A neutral Ba-on-In antisite in Ba9In4N [P-1] (28-atom cell) was studied in r2SCAN, where its DOS within ~0.4 eV of EF equals 0.895 states/eV per atom. Co5Cu2 [R-3m, rhombohedral] was studied in MEAM (force field) (remark: without LO-TO splitting), where its maximum zone-center phonon frequency (no LO-TO splitting) equals 262 cm⁻¹. Within HSE06, Bi substituting for Sb (BiSb) in Zn2Si2As3Sb [C2, monoclinic] (1 out of 4) (remark: doubtful: it includes the strain energy of another functional's geometry) is found to have a substitution energy of 0.56 eV. Within AM05, the Y2Pt2Bi(100) surface [P4/mbm, tetragonal] (film 3.9 angstroms in thickness) (remark: doubtful) is found to have a work function φ of 3.96 eV. MoW2Ge3Si3 [Amm2, orthorhombic] was studied in N12 (remark: doubtful: it includes the strain energy of another functional's geometry), where its E_mix (ref. WGeSi and MoGeSi, both Fmm2) equals -2.014 meV atom⁻¹. Mg3PdCu [Cmcm, orthorhombic] was studied in r2SCAN, where its calculated band gap Eg equals 0.00 eV. A neutral Te monovacancy (VTe) (site 2 of 3) in W3MoS5Te3 [Pm, monoclinic] (24 atoms per supercell, pure elements as reference) was studied in r2SCAN+rVV10, where its E_f equals 2.22 eV. Within LDA, the SnSe3(100) surface [P2_1/m, monoclinic] (film 11.2 angstroms in thickness) is found to have a calculated band gap Eg of 0.24 eV. Within PET-OMat-S (machine-learned potential), BeAg2SnS4 [I-42m, tetragonal] is found to have a C44 of 30.05 GPa, a Hill-averaged Poisson ratio of 0.324, a speed of sound (longitudinal, polycrystalline) of 4.469 km/s, a polycrystalline transverse sound velocity of 2.281 km/s and a Debye temperature (elastic) of 273.5 K. Within HSE06, a neutral Al-on-P antisite defect (AlP) (4-fold site) in La2Ni4AlP3 [P-4m2, tetragonal] (30 atoms per supercell, pure elements as reference) (remark: doubtful: it includes the strain energy of another functional's geometry) is found to have an E_f of 0.66 eV. Within r2SCAN+SOC, a neutral Y monovacancy (VY) (next to 4 Se and 2 Si) in Y2SiSe [P4/mmm, tetragonal] (32-site supercell) is found to have a DOS within ~0.4 eV of EF of 0.329 states/eV per atom. Within optPBE-vdW, Ta2V2Cr7WMo4 [I-42m, tetragonal] is found to have a DOS within ~0.4 eV of EF of 0.650 states/eV per atom. Ta substituting for Nb in Ti3NbN4 [Pm-3m] (1 in 4) was studied in PBEsol, where its DOS within ~0.4 eV of EF equals 0.432 states/eV per atom. Within rVV10, a two-dimensional crystal of LaFAt2 [R3m, rhombohedral] (2-layer) is found to have a calculated direct band gap of 1.968 eV. Within HISS, the Ba3Pd2Cu2(010) surface [C2/m, monoclinic] (film 4.4 angstroms in thickness) is found to have a work function φ of 2.12 eV. A neutral As-on-P antisite defect (AsP) (site 1 of 3) in Al6P3As2Sb [Cm, monoclinic] (36 atoms per supercell, pure elements as reference) was studied in SevenNet-0 (machine-learned potential), where its E_f equals 0.27 eV. Within DD-r2SCANH, paratellurite (tellurium(IV) oxide) is found to have a calculated largest energy gap near the Fermi level of 4.793 eV and a calculated ε(lowest unoccupied) − ε(highest occupied) of 4.793 eV. Experiment gives TeO2 (P41212) an optical gap of 3.75 eV (α). Within r2SCAN, Ge substituting for Ti (GeTi) in Ti3Se4 [P6_3/m, hexagonal] (1 out of 12) is found to have a length of lattice vector a of 9.988 Å, a length of lattice vector c of 3.634 Å, an average bond length at the dopant site (6 nearest neighbors) of 2.710 Å and a relative change in volume per atom of 3.295 %. Within PBEsol, the In3AlN2As2(010) surface [Cm, monoclinic] (film 7.3 angstroms in thickness) is found to have a VBM depth below vacuum of 4.80 eV. Within PBEsol, CsAgF3 [I4/mcm, tetragonal] is found to have a V/N of 17.1 Å³ per atom. Experimentally, CsAgF3 (I4/mcm) has a volume of 17.94 Å³/atom (diffraction). Within SG4, Sc4SbTe3S [Cm] (remark: doubtful: it includes the strain energy of another functional's geometry) is found to have a formation enthalpy of -1.28 eV per atom. Within PBEsol, Y2CuGa [Fm-3m, cubic] is found to have a V/N of 21.3 Å³ per atom. Cu substituting for Pb in BaPb2C2O6F2 [R-3m] (1 in 8) was studied in MACE-MPA-0+D3(BJ) (machine-learned potential), where its substitution energy equals 2.95 eV. Within r2SCAN, Ru substituting for Cu (RuCu) in copper aluminium ditelluride (CuAlTe2) [I-42d, tetragonal] (1 out of 8) is found to have a length of lattice vector a of 6.060 Å, a length of lattice vector c of 12.02 Å, an average bond length at the dopant site (4 nearest neighbors) of 2.653 Å and a relative change in volume per atom of 0.759 %. Within HSE06, Cd substituting for Pb (CdPb) in Ba3ScPb2O9 [P-3m1, trigonal] (1 out of 4) (remark: doubtful: a missing or small moment may come from starting with too little spin, or none) is found to have a DOS within ~0.4 eV of EF of 0.364 states/eV per atom. the Au6CuAl2(001) surface [Fmmm, orthorhombic] (film 18.6 angstroms in thickness) was studied in HSE06, where its DOS within ~0.2 eV of EF equals 0.236 states/eV per atom. the RaZnPF(100) surface [P4/nmm, tetragonal] (film 8.3 angstroms in thickness) was studied in r2SCAN, where its VBM depth below vacuum equals 3.68 eV. The (001) surface of Nb6Mo5Mn [Immm] (20.2 Å film) was studied in r2SCAN, where its surface energy γ equals 2.76 J m⁻². Within r2SCAN+D3(BJ)-ATM, gallium orthovanadate (GaVO4) [C2/m, monoclinic] is found to have a formation enthalpy of -2.32 eV per atom. The (110) surface of CsAuC2 [P4/mmm] (6.7 Å film) was studied in r2SCAN+rVV10+SOC, where its VBM depth below vacuum equals 4.26 eV. AgAuPdSn [P3m1, trigonal] was studied in HSE06, where its DOS within ~0.2 eV of EF equals 0.288 states/eV per atom and its ⟨vF⟩ equals 8.006 10⁵ m/s. CsTlTaCl6 [P3m1, trigonal] was studied in PBEsol, where its polycrystalline transverse sound velocity equals 1.101 km/s and its Debye temperature (elastic) equals 120.0 K.